Computed values

Measurements on InP (F-43m) find a volume of 25.41 Å³/atom (diffraction). At the GGA-PBE level, rhombohedral InP (R-3m, #166) shows a volume per atom of 26.7 Å^3/atom. In the lab, unstrained CsSnI3 (Pnma) shows a volume of 43.59 Å³/atom (300 K, diffraction). According to GGA-PBE, alpha-CsSnI3 (Pm-3m, #221) (+1.6% uniaxial deformation along [001]) has a volume per atom of 51.3 Å^3/atom.